PBEsol+SOC run on Ge7Sn (P3m1, No. 156), biaxially strained by +3% in the (0001) plane finished: computed bandgap = 0.0 eV; vs experimental value: Ge7Sn (alloy, Fd-3m): band gap = 0.49 eV (film, 4 K, photoluminescence peak)
r2SCAN+rVV10 run on NbTiSe3Te (P3m1, No. 156), biaxially strained by -0.75% in the (0001) plane (remark: doubtful: the average over energy may be far from the value at the Fermi level itself, and can even change the other way) finished: electronic DOS in a window of about ±0.2 eV centered on the Fermi energy = 0.730 states/eV per atom
DFT (PBEsol) run on rutile-type ZrO2 (P4_2/mnm, No. 136), biaxially strained by +0.5% in the (001) plane (remark: without LO-TO splitting) finished: maximum zone-center phonon frequency (no LO-TO splitting) = 760 1/cm; vs experimental value: unstrained ZrO2 (monoclinic, P21/c): highest zone-centre phonon = 753 cm⁻¹ (powder, Raman spectroscopy)
PET-OMat-S (machine-learned potential) run on L12 Ag3Mg finished: atomic volume = 18 Å³ per atom; vs experimental value: volume = 17.34 Å³/atom (diffraction)
r2SCAN meta-GGA run on Ni2InBi (Pmn2_1, No. 31), uniaxial [010] strain of +1.2% finished: electronic DOS in a window of about ±0.2 eV centered on the Fermi energy = 0.561 states/eV per atom
MACE-MPA-0 (machine-learned potential) run on YN (P6_3/mmc, No. 194) finished: atomic volume = 17 Å³ per atom; vs experimental value: YN (Fm-3m): volume = 14.65 Å³/atom (diffraction)
PET-OMat-S+D3(BJ) (machine-learned potential) run on PbSnAs2 (R3m, No. 160) finished: atomic volume = 34 Å³ per atom
DFT (PBE) run on Sn2SbVO6 (Amm2) finished: mass density = 4.667 g/cc, nearest-neighbor distance averaged over all atoms = 1.913 Å, a-axis length = 7.550 Å, unit-cell edge length b = 6.107 Å, unit-cell parameter c = 7.810 Å, mean bond length between the Sn site and its 5 nearest neighbours = 2.435 Å
rVV10 run on rhombohedral CrCl3, uniaxial [11-20] strain of -2.25% finished: magnetization M = 0.8 μB/atom; vs experimental value: unstrained CrCl3 (rhombohedral low-temperature phase, R-3): saturation moment per atom = 0.75 μB (in a saturating field, 2 K, magnetization)
DFT (PBE) run on Ru4Ge3Si (R3, No. 146), biaxially strained by +1% in the (0001) plane finished: energy difference ΔE with respect to the unstrained lattice = 3.180 meV atom⁻¹, average in-plane stress (σxx + σyy)/2 (tensile > 0) = 3.651 GPa
rVV10 run on PbSe (F-43m, No. 216) finished: E − E_rocksalt = 270.4 meV atom⁻¹
PBE+D3(BJ) run on WSTe (P-3m1, No. 164) finished: mass density = 9.204 g/cc, nearest-neighbor distance averaged over all atoms = 2.522 Å, a-axis length = 3.321 Å, unit-cell parameter c = 12.97 Å, mean bond length between the W site and its 6 nearest neighbours = 2.570 Å
PET-OMAD-S (machine-learned potential) run on SrHfO3 (P4/mbm), -4.5% biaxial strain in the (110) plane finished: energy difference ΔE with respect to the unstrained lattice = 74.33 meV atom⁻¹, average in-plane stress (σxx + σyy)/2 (tensile > 0) = -21.27 GPa
DFT (PBEsol) run on NaAlTe2 (I4/mcm, No. 140), [100] axis strained by +4.5%, remaining dimensions unchanged finished: nearest-neighbor distance averaged over all atoms = 2.836 Å, shortest bond length from Te to its first coordination sphere = 2.652 Å, largest Te–ligand distance in the first coordination shell = 2.652 Å
r2SCAN meta-GGA run on Ga4N2PAs (I-42m, No. 121), +3% (110) biaxial strain, out-of-plane dimension fixed finished: computed bandgap = 0.0 eV
PBE0@PBE run on Zn2SnSiO6 (R3), +1.12% shear strain between [0001] and [1-100] finished: computed bandgap = 4.4 eV
DFT (PBE) run on In5AlP2As4 (Pm, No. 6), biaxially strained by -2.4% in the (001) plane finished: energy difference ΔE with respect to the unstrained lattice = 11.99 meV atom⁻¹, average in-plane stress (σxx + σyy)/2 (tensile > 0) = -3.045 GPa
DFT (PBEsol) run on NiCu3 (Cmme, No. 67) finished: atomic volume = 11 Å³ per atom
AM05 run on Pb3SnTe4 (P4/mmm, No. 123) finished: atomic volume = 34 Å³ per atom
MACE-MPA-0 (machine-learned potential) run on Sr2InTaO6 (P4/mmm, No. 123) (remark: without LO-TO splitting) finished: maximum zone-center phonon frequency (no LO-TO splitting) = 777 1/cm
PBEsol+D3(BJ) run on InGa2P3 (P3m1, No. 156) finished: atomic volume = 22 Å³ per atom
PBE+D3(BJ) run on 1T-TaSe2, biaxially strained by -2% in the (0001) plane (remark: without LO-TO splitting) finished: maximum zone-center phonon frequency (no LO-TO splitting) = 276 1/cm
DFT (PBEsol) run on VSnSe3S, sheet, +1.6% in-plane biaxial strain finished: computed bandgap = 0.0 eV
DFT-LDA run on anhydrite (CaSO4) (Cmcm) finished: atomic volume = 12 Å³ per atom; vs experimental value: volume = 12.73 Å³/atom (diffraction)
DFT (PBE) run on Al2O3 (R3m, No. 160), uniaxial [0001] strain of +1.6% finished: lowest optical-branch frequency at the BZ center (negative for an imaginary mode) = 215.1 1/cm, mean clamped-ion dielectric constant = 3.288, n_avg (long-wavelength limit, mean over directions) = 1.813, refractive index difference ne − no = -0.028; vs experimental value: unstrained Al2O3 (amorphous): electronic permittivity = 3.2; unstrained Al2O3 (corundum, R-3c): refractive index = 1.76 (average value); unstrained Al2O3 (phase not stated): size of the birefringence = 0.008
DFT (PBE) run on ZnSiN2 (R3m, No. 160), +1.5% (0001) biaxial strain, out-of-plane dimension fixed finished: energy difference ΔE with respect to the unstrained lattice = 6.017 meV atom⁻¹, average in-plane stress (σxx + σyy)/2 (tensile > 0) = 5.958 GPa
DFT (PBE) run on Tb3GeCoSe7 (P63) finished: ΔHf = -1.5 eV per atom
BLYP run on MnZnSe2 (P3m1), -0.8% biaxial strain in the (11-20) plane finished: computed bandgap = 0.1 eV
DFT-LDA run on Ti3AuC (Pm-3m, No. 221) finished: computed bandgap = 0.0 eV
r2SCAN+D4 run on rhombohedral perovskite LaGaO3, uniaxial [0001] strain of +0.75% finished: average electron effective mass = 0.48 m0
DFT (PBEsol) run on PbO, sheet, in-plane uniaxial ε = +3%, ⊥ shortest lattice translation finished: VBM depth below vacuum = 4.7 eV
PET-MAD-S 1.6 (machine-learned potential) run on Y3Sc4GaN8 (Pmmm, No. 47), uniaxial [100] strain of +1% finished: atomic volume = 13 Å³ per atom